Calculated properties

Ba3O5TeYb2 (space group P4/mmm) / r2SCAN meta-GGA / density 7.10 g/cm³ / energy above competing phases 0 meV/atom / cohesive energy 5.42 eV/atom
GeIn2MgN4 (space group I-42m) / r2SCAN+rVV10 / calculated band gap 1.24 eV
Nb5GaSb2 (space group I4/mcm), (210) surface / r2SCAN meta-GGA / surface energy 1.85 J/m²
BeSe4Zn3 (space group R3m) / r2SCAN meta-GGA / volume 21.4 Å³ per atom
ClH2LuO2 (space group P2_1/m) / HSE06 hybrid DFT / calculated least direct gap 6.36 eV
LaNbO6Te (space group P-1) / HSE06 hybrid DFT / electronic permittivity 4.14 / lowest optical vibration at Γ 66 cm⁻¹ / highest vibration at Γ, with the longitudinal shift 975 cm⁻¹
Zr2Te3 (space group R-3), (0001) surface / r2SCAN meta-GGA / surface energy 0.58 J/m²
Hg3Sn3Th2 (111) surface (space group Pmmm) / r2SCAN meta-GGA / surface energy 0.85 J/m²
ordered GaSe0.75S0.25 (space group P6_3mc) / r2SCAN's bands fitted to HSE06's (with spin-orbit coupling) / band gap of the bands used, in HSE06 with spin-orbit coupling 1.95 eV
As2GeK2 (space group Ibam) / HSE06 hybrid DFT / volume 31.2 Å³ per atom [measured: volume = 30.58 Å³/atom (diffraction)]
Sr2Sc2O5 (space group Ima2), temperature: 300 / r2SCAN meta-GGA / lattice thermal conductivity in its best direction at 300 K by the Boltzmann equation in r2SCAN 3.59 W/(m K) / mean lattice thermal conductivity with one isotope of each element at 300 K by the Boltzmann equation in r2SCAN 3.36 W/(m K) / share of the heat-carrying phonons' scattering that is by four-phonon collisions at 300 K by the Boltzmann equation in r2SCAN 10.9 % / free path beyond which half of the heat is carried at 300 K by the Boltzmann equation in r2SCAN 34.5 nm / lattice thermal conductivity along a at 300 K by the Boltzmann equation in r2SCAN 3.14 W/(m K) / lattice thermal conductivity along b at 300 K by the Boltzmann equation in r2SCAN 3.35 W/(m K)
L12-ordered AgCu3 (111) surface / r2SCAN meta-GGA / surface energy 1.29 J/m²